First-principles data

Within DFT (PBEsol), InGaAsSb [P3m1] is found to have a density of 5.571 g/cm³, a mean distance to the nearest neighbour of 2.553 Å, a lattice constant a of 4.302 Å, a lattice constant c of 7.091 Å and a mean distance from the In site to its 4 nearest neighbours of 2.686 Å.

Within DFT (PBEsol), Cd3S3O10 [P21] is found to have a density of 4.606 g/cm³, a mean distance to the nearest neighbour of 1.658 Å, a lattice constant a of 8.149 Å, a lattice constant b of 5.191 Å, a lattice constant c of 10.70 Å and a β of the conventional cell of 109.1 °.

Within DFT (PBE), Na₂H₂SbCl [Pm] (under 1 GPa) is found to have a density of 2.777 g/cm³, a mean distance to the nearest neighbour of 2.175 Å, a shortest distance from Na to its first shell of neighbours of 2.390 Å, a longest distance from Na to its first shell of neighbours of 3.359 Å and a change in volume of -12.28 %.

Ta₂Se₅ [Pmm2] was studied in DFT (PBE), where its density equals 6.749 g/cm³, its mean distance to the nearest neighbour equals 2.479 Å, its lattice constant a equals 4.927 Å, its lattice constant b equals 9.417 Å, its lattice constant c equals 8.027 Å and its mean distance from the Se site to its first shell of neighbours equals 2.560 Å.

Within DFT (PBEsol), BiAuS₂ [P-6m2] is found to have a density of 7.088 g/cm³, a mean distance to the nearest neighbour of 2.411 Å, a lattice constant a of 4.074 Å and a lattice constant c of 7.661 Å.

Within DFT (PBE), silver thiophosphate (Ag₃PS₄) [I-42m] is found to have a density of 4.513 g/cm³, a mean distance to the nearest neighbour of 2.270 Å, a lattice constant a of 5.696 Å, a lattice constant c of 10.95 Å and a mean distance from the Ag site to its 4 nearest neighbours of 2.572 Å.

Within DFT (PBEsol), Mg₂PCl [P-6m2] is found to have a density of 2.129 g/cm³, a mean distance to the nearest neighbour of 2.581 Å, a lattice constant a of 4.480 Å, a lattice constant c of 5.163 Å and a mean distance from the Mg site to its first shell of neighbours of 2.584 Å.

Within DFT (PBEsol), Ti4GeC3 [P-43m] is found to have a density of 4.165 g/cm³, a mean distance to the nearest neighbour of 2.101 Å, a lattice constant a of 4.928 Å and a mean distance from the Ti site to its 4 nearest neighbours of 2.148 Å.

Within r2SCAN meta-GGA, TaW₂NbSi₅ [Cm] is found to have a density of 9.719 g/cm³, a mean distance to the nearest neighbour of 2.566 Å, a lattice constant a of 8.909 Å, a lattice constant b of 3.309 Å, a lattice constant c of 9.402 Å and a β of the conventional cell of 105.4 °.

Ge2SSe [Pmn21] was studied in rev-vdW-DF2, where its density equals 4.773 g/cm³, its mean distance to the nearest neighbour equals 2.514 Å, its lattice constant a equals 3.789 Å, its lattice constant b equals 10.81 Å, its lattice constant c equals 4.352 Å and its mean distance from the Ge site to its 3 nearest neighbours equals 2.532 Å.

Hg₄SSeTe₂ [R3m] was studied in DFT (PBEsol), where its density equals 7.865 g/cm³, its mean distance to the nearest neighbour equals 2.673 Å, its lattice constant a equals 4.433 Å, its lattice constant c equals 43.49 Å and its mean distance from the Hg site to its 4 nearest neighbours equals 2.720 Å.

NbPtS2Se2 [P3m1] was studied in r²SCAN+D3(BJ), where its density equals 6.856 g/cm³, its mean distance to the nearest neighbour equals 2.477 Å, its lattice constant a equals 3.533 Å, its lattice constant c equals 11.43 Å and its mean distance from the Nb site to its 6 nearest neighbours equals 2.556 Å.

Within DFT (PBEsol), Zn₅CaO₆ [P3m1] is found to have a density of 5.096 g/cm³, a mean distance to the nearest neighbour of 1.982 Å, a lattice constant a of 3.303 Å, a lattice constant c of 15.96 Å and a mean distance from the Ca site to its 4 nearest neighbours of 2.151 Å.

Experimentally, Cu (cubic, Fm-3m) has a density of 8.96 g/cm³ (298 K). Within DFT-LDA, Cu [Fd-3m] (remark: doubtful) is found to have a density of 9.088 g/cm³, a mean distance to the nearest neighbour of 2.442 Å, a lattice constant a of 6.532 Å and a mean distance from the Cu site to its first shell of neighbours of 2.554 Å.

Within DFT-LDA, Ga4S3Te3 [Immm] is found to have a density of 5.987 g/cm³, a mean distance to the nearest neighbour of 2.603 Å, a lattice constant a of 3.726 Å, a lattice constant b of 5.604 Å, a lattice constant c of 20.14 Å and a mean distance from the Ga site to its 6 nearest neighbours of 2.738 Å.

Experiment gives HfSi2 (Cmcm) a density of 8030 kg/m³ (C49) and a = 3.672, b = 14.57, c = 3.641 Å (diffraction, on the paper's own axes). Within DFT (PBEsol), C49 hafnium disilicide is found to have a density of 8.187 g/cm³, a mean distance to the nearest neighbour of 2.553 Å, a lattice constant a of 3.650 Å, a lattice constant b of 14.35 Å, a lattice constant c of 3.636 Å and a shortest distance from Hf to another atom of 2.672 Å.

Experiment gives unstrained CoSi (P213) a density of 6.57 g/cm³. Within DFT (PBE), B20 cobalt monosilicide [P2₁3] (biaxial ε∥ = +3%, (001) plane) is found to have a density of 6.405 g/cm³, a mean distance to the nearest neighbour of 2.305 Å, a shortest distance from Co to its first shell of neighbours of 2.305 Å, a longest distance from Co to its first shell of neighbours of 2.779 Å and a strain normal to the (001) plane of -2.114 %.

ScB₇N₈ [Imm2] was studied in PBE+D3(BJ), where its density equals 2.561 g/cm³, its mean distance to the nearest neighbour equals 1.497 Å, its lattice constant a equals 2.606 Å, its lattice constant b equals 24.79 Å, its lattice constant c equals 4.673 Å and its mean distance from the Sc site to its 3 nearest neighbours equals 1.745 Å.

Experiment gives ZnS (α, hexagonal, P63mc) a density of 3.98 g/cm³. Within DFT (PBE), zinc sulfide (ZnS) [P6₄22] is found to have a density of 4.427 g/cm³, a mean distance to the nearest neighbour of 2.397 Å, a lattice constant a of 3.806 Å, a lattice constant c of 8.740 Å and a mean distance from the S site to its 4 nearest neighbours of 2.397 Å.

NbHfSr₂O₆ [P4/mmm] was studied in DFT-LDA, where its density equals 6.902 g/cm³, its mean distance to the nearest neighbour equals 2.168 Å, its lattice constant a equals 5.695 Å, its lattice constant c equals 4.025 Å and its mean distance from the Hf site to its 6 nearest neighbours equals 2.029 Å.

In experiments on SrTiO3 (Pm-3m), the density is 5.13 g/cm³ (specific gravity). Within DFT (PBE), strontium titanate (SrTiO₃) [Amm2] is found to have a density of 4.940 g/cm³, a mean distance to the nearest neighbour of 2.065 Å, a lattice constant a of 3.932 Å, a lattice constant b of 5.592 Å, a lattice constant c of 5.610 Å and a shortest distance from Ti to another atom of 1.890 Å.

CoIrSi₄ [R-3m] was studied in DFT (PBEsol), where its density equals 7.265 g/cm³, its mean distance to the nearest neighbour equals 2.314 Å, its lattice constant a equals 3.853 Å, its lattice constant c equals 19.39 Å and its mean distance from the Ir site to its 8 nearest neighbours equals 2.447 Å.

Al₃Ga₂BAs₆ [P3m1] was studied in DFT (PBE), where its density equals 4.269 g/cm³, its mean distance to the nearest neighbour equals 2.383 Å, its lattice constant a equals 3.946 Å, its lattice constant c equals 19.64 Å and its mean distance from the As site to its first shell of neighbours equals 2.428 Å.

Within rev-vdW-DF2, Sn₂CdGeO₄ [Cm] is found to have a density of 6.339 g/cm³, a mean distance to the nearest neighbour of 2.106 Å, a lattice constant a of 4.907 Å, a lattice constant b of 4.651 Å, a lattice constant c of 11.31 Å and a β of the conventional cell of 99.22 °.